Computed values

Task: estimate the evGW0@r2SCAN result for tetragonal Al4NAs2P [I-4, no. 82].
Answer: calculated E_g^dir 1.825 eV

Task: estimate the r2SCAN+D3(BJ) result for monoclinic Al2CuSe3I [Cm, no. 8].
Answer: electron effective mass 0.21 m₀

Task: estimate the GGA-PBEsol result for tetragonal In4YAs5 [I-4m2, no. 119] (remark: doubtful: two programs disagree under PBEsol).
Answer: enthalpy of formation -0.32 eV atom⁻¹

Q: What does GGA-PBEsol give for Mg5GaSn [P4/mmm]?
A: The lowest zone-center optical phonon frequency (negative if imaginary) is 77.85 cm⁻¹, the phonon-limited in-plane resistivity ρ_ab at 300 K is 17.06 μΩ-cm, the ρ_ph(300 K) along c is 17.12 μΩ-cm, the EPC constant λ is 0.406 and the mean free path of electrons at 300 K is 10.77 nm.

Q: What does GGA-PBEsol give for tetragonal AlAg2YGd2 [I4mm, no. 107]?
A: The bulk modulus K is 68 GPa.

Q: What does GGA-PBEsol give for La2YScO6 [P1]?
A: The unit-cell parameter a is 6.737 Å, the unit-cell parameter b is 6.745 Å, the cell parameter along the c axis is 6.777 Å, the calculated density is 5.491 g/cm³ and the mean NN distance is 2.184 Å.

Task: estimate the AM05 result for Y2AgGa [P4/mmm] (on the lattice of Y2CuGa).
Answer: electronic density of states near the Fermi level (within about 0.2 eV) 0.713 states/eV per atom and Fermi-surface average of v_F 3.337 10⁵ m/s

Task: estimate the DFT-LDA result for Ga2NSb [Pmc21] (+1.2% uniaxial strain along [100]).
Answer: calculated electronic band gap 0.00 eV

Q: What does GGA-PBEsol give for cubic Na4HF3 [Pm-3m, no. 221]?
A: The calculated electronic band gap is 5.15 eV.

Task: estimate the GGA-PBEsol result for wolframite WNiO4 (remark: not the ground state).
Answer: largest local magnetic moment (spin contribution) 1.528 μB
In experiments on it, the ordered moment is 2.25 μB (single crystal, for Ni, single-crystal neutron diffraction).

Q: What does DFT-LDA give for cubic TaGaBa2O6 [Fm-3m, no. 225]?
A: The atomic volume is 12.7 A^3/atom.

Task: estimate the HSE result for rhombohedral Zn3HgMgSe5 [R3m, no. 160] (keeping the MgHgZn3S5 lattice).
Answer: calculated electronic band gap 1.71 eV

Task: estimate the r²SCAN result for In2GaAlSe4 [C2] (+4.5% biaxial strain in the (001) plane, other dimensions held) (remark: without LO-TO splitting).
Answer: highest-frequency Γ mode without LO–TO splitting 337 cm⁻¹

Task: estimate the HSE result for orthorhombic HfSc2P2 [Immm, no. 71].
Answer: calculated electronic band gap 0.00 eV

Task: estimate the HSE result for rhombohedral ScSbCo2O6 [R3, no. 146] (remark: not the ground state).
Answer: enthalpy of formation -2.08 eV atom⁻¹

Task: estimate the WC result for monoclinic TeO2 [C2, no. 5].
Answer: calculated electronic band gap 2.72 eV
In experiments on TeO2 (P41212), the optical gap is 3.5 eV.

Task: estimate the GGA-PBEsol result for hexagonal LaRbO2 [P6_3/mmc, no. 194].
Answer: hole effective mass (harmonic mean over directions) 1.533 m₀, Voigt–Reuss–Hill shear modulus 33.15 GPa, VRH-averaged elastic modulus E 85.98 GPa, C11 156.0 GPa and C12 58.88 GPa

Q: What does GGA-PBEsol give for Hf2Ti2O [P4/mmm] (+2% uniaxial strain along [110], other dimensions held)?
A: The electronic density of states near the Fermi level (within about 0.2 eV) is 0.849 states/eV per atom, the total energy per atom referenced to zero strain is 4.981 meV per atom and the uniaxial stress (tension positive) is 5.142 GPa.

Task: estimate the r2SCAN+rVV10 result for stannite-type SnZnAg2S4 (+1.5% (001) biaxial strain, out-of-plane dimension fixed).
Answer: total energy per atom referenced to zero strain 4.082 meV per atom and average in-plane stress (σ_xx + σ_yy)/2 (tensile > 0) 1.872 GPa

Q: What does r²SCAN give for rock-salt BaO [Fm-3m] (+1% biaxial strain in the (001) plane) (remark: doubtful: two programs disagree under PBEsol)?
A: The lowest zone-center optical phonon frequency (negative if imaginary) is 78.26 cm⁻¹.

Q: What does DD-RSH-CAM give for tetragonal Na2KSbO4 [I-42m, no. 121]?
A: The calculated E_g^dir is 6.704 eV.

Task: estimate the HSE result for orthorhombic In2Sc4AsTe [Cmmm, no. 65].
Answer: electronic density of states near the Fermi level (within about 0.2 eV) 0.556 states/eV per atom

Q: What does HSE12s give for Sc2NiAg [P4/mmm]?
A: The electronic density of states near the Fermi level (within about 0.2 eV) is 0.584 states/eV per atom, the Fermi-surface average of v_F is 5.839 10⁵ m/s, the Voigt–Reuss–Hill shear modulus is 37.68 GPa, the VRH-averaged elastic modulus E is 99.73 GPa, the C11 is 162.6 GPa and the C12 is 52.12 GPa.

Task: estimate the HSE result for Zn2SO [Pmc21].
Answer: formation energy referenced to the P63mc phases of ZnO and ZnS 75.70 meV per atom